Experiment gives MnI2 (P-3m1) a = 4.16 Å. MnI2 in P-3m1 was studied in PBEsol, where its a-axis lattice constant equals 4.052 Å and its length of lattice vector c equals 6.884 Å.
When Pb4Ga4GeS12 (P-421c) is measured, a = 12.673, c = 6.128 Å. Pb4Ga4GeS12 in P-421c, no. 114 was studied in r2SCAN, where its a-axis lattice constant equals 12.782 Å and its length of lattice vector c equals 6.210 Å.
Experiment gives KBr (Fm-3m) a = 6.57 Å (cubic). rock-salt KBr in Fm-3m was studied in r2SCAN, where its a-axis lattice constant equals 6.615 Å.
When PbAlO(BO3) (Pnma) is measured, a = 6.921, b = 5.713, c = 8.021 Å (diffraction, on the paper's own axes). Within SCAN, mullite-type PbAlO(BO3) is found to have an a-axis lattice constant of 6.962 Å, a b-axis length of 5.739 Å and a length of lattice vector c of 8.033 Å.
monoclinic diboron trisulfide was studied in revPBE (remark: it relaxed far from the starting structure), where its a-axis lattice constant equals 8.094 Å, its b-axis length equals 11.007 Å, its length of lattice vector c equals 19.165 Å and its β angle equals 78.76 degrees.
Within PBEsol, ScCu2 in I4/mmm, no. 139 is found to have an a-axis lattice constant of 3.253 Å and a length of lattice vector c of 8.247 Å.
When SrTe (Fm-3m) is measured, a = 6.66 Å (NaCl type, 298 K). rock-salt strontium telluride in Fm-3m, no. 225 was studied in PBE, where its a-axis lattice constant equals 6.718 Å.
In experiments on Tl6SI4 (P4/mnc), a = 9.176, c = 9.588 Å (293 K, diffraction). Tl6SI4 in P4/mnc was studied in PBE+D3, where its a-axis lattice constant equals 9.166 Å and its length of lattice vector c equals 9.654 Å.
In the lab, Hf3N4 (I-43d) shows a = 6.701 Å (diffraction). cubic hafnium(IV) nitride in I-43d, no. 220 was studied in LAK, where its a-axis lattice constant equals 6.754 Å.
GdCd4O(BO3)3 in Cm, no. 8 was studied in AM05, where its a-axis lattice constant equals 7.920 Å, its b-axis length equals 15.697 Å, its length of lattice vector c equals 3.526 Å and its β angle equals 100.15 degrees.
When TiO2 (P42/mnm) is measured, a = 4.59 Å (tP6). rutile TiO2 in P42/mnm was studied in revPBE, where its a-axis lattice constant equals 4.676 Å and its length of lattice vector c equals 2.975 Å.
In the lab, Ba5In4Te4S7 (Imm2) shows a = 4.376, b = 39.11, c = 7.345 Å (293 K, diffraction, on the paper's own axes). Within BEEF-vdW, Ba5In4Te4S7 in Imm2, no. 44 is found to have an a-axis lattice constant of 4.449 Å, a b-axis length of 40.026 Å and a length of lattice vector c of 7.508 Å.